Computed values

formula & space group & system & functional & remark & result & observed \\
\hline
1T-HfSe2 & P-3m1 & at 4 GPa & r2SCAN+rVV10 & - & volume 23.0 Å³ per atom & - \\
PbB2GeO6 & R-3 & - & PBE & - & lowest optical phonon frequency at Γ (imaginary shown as negative) 89.71 1/cm & - \\
ordered WSe0.25S1.75 & Cm & -3% biaxial strain in (100), no Poisson relaxation & PBE+D3(BJ) & doubtful & effective mass of electrons 0.41 mₑ & - \\
PbSn2P2 & P-4m2 & - & vdW-DF-cx & doubtful & density of states within about 0.2 eV of the Fermi energy 0.485 states/eV per atom & - \\
caesium calcium hydride & Pm-3m & - & r2SCAN+D4 & - & εs 8.3 & - \\
YF3 & Pm-3m & - & PBE0 & - & calculated Eg (direct) 10.40 eV & - \\
Zn3Cs2N2Se & P6/mmm & - & MACE-MPA-0+D3(BJ) (machine-learned potential) & - & lowest optical phonon frequency at Γ (imaginary shown as negative) -98.80 1/cm & - \\
TiO2 & P42/nmc & - & PET-OMAD-S+D3(BJ) (machine-learned potential) & doubtful: the cell is unstable against strain in DFT & elastic constant C11 333.7 GPa; elastic constant C12 322.7 GPa; elastic constant C13 76.16 GPa; elastic constant C33 234.9 GPa; elastic constant C44 -143.8 GPa & - \\
ZrSrTe6 & - & sheet & AM05 & - & calculated band-gap energy 0.00 eV & - \\
zinc-blende ZnS & F-43m & -3.6% biaxial strain in the (001) plane, other dimensions held & PBEsol & - & strain energy per atom 30.38 meV per atom; average in-plane stress (tensile positive) -7.297 GPa & - \\
NiCo3Mn & R3m & under an applied pressure of 2 GPa & PBEsol & - & volume 10.2 Å³ per atom & - \\
Ni2RuGe & Fm-3m & lattice fixed to that of RuNi2Cd & vdW-DF & - & density of states within about 0.2 eV of the Fermi energy 1.446 states/eV per atom; average vF 2.191 10⁵ m/s; spin polarization near EF -42.14 %; largest local magnetic moment (spin contribution) 1.162 μB & - \\
L10 PtZn & P4/mmm & - & PET-OMAD-S (machine-learned potential) & - & volume 13.9 Å³ per atom & volume = 14.40 Å³/atom (diffraction) \\
ordered Ta0.5Nb0.5P & Pc & biaxial ε∥ = +1.5%, (001) plane & PBEsol & - & largest Nb–ligand distance in the first coordination shell 2.549 Å; strain component in the direction normal to (001) -1.220 % & - \\
Si & Pm-3m & at 5 GPa & GFN1-xTB (tight binding) & - & calculated band-gap energy 0.00 eV & Si (cubic, Fd-3m) at ambient pressure: band gap = 1.11 eV \\
ScInN2 & P-6m2 & - & PET-OMat-S (machine-learned potential) & - & elastic constant C44 95.03 GPa & - \\
ordered Ge1.5Si1.5N4 & Imm2 & biaxial ε∥ = +0.75%, (100) plane & PBE & - & directionally averaged hole effective mass (harmonic mean) 0.773 mₑ; strain energy per atom 1.944 meV per atom; average in-plane stress (tensile positive) 4.589 GPa & - \\
SnPdAg2 & Pmmn & - & PET-OMat-S (machine-learned potential) & - & volume 18.2 Å³ per atom & - \\
SnGe3Si2N8 & Imm2 & -1% biaxial strain in the (001) plane & HSE06@PBE & - & calculated Eg (direct) 3.660 eV & - \\
MgPbSSe & R3m & -0.8% biaxial strain in the (11-20) plane & HSE06@PBE & - & calculated band-gap energy 1.26 eV & - \\
monoclinic tungstic oxide & P2_1/c & - & PBE & - & calculated band-gap energy 1.65 eV & band gap = 2.7 eV (n-type) \\
orthorhombic Ba2SiO4 & Pnma & -0.75% biaxial strain in the (010) plane & PBEsol & - & effective mass of electrons 0.56 mₑ & - \\
Ru5Nb2Ta2Ti & P4/mmm & +3% biaxial strain in (001), no Poisson relaxation & PBE & - & calculated band-gap energy 0.00 eV & - \\
NbSn2S6 & P-3m1 & at 4 GPa & rVV10 & - & cell parameter a 3.583 Å; c 16.65 Å; ρ_calc 4.689 g/cm^3; average distance from each atom to its closest neighbor 2.556 Å; minimum first-shell distance around Nb 2.529 Å; largest Nb–ligand distance in the first coordination shell 2.529 Å & - \\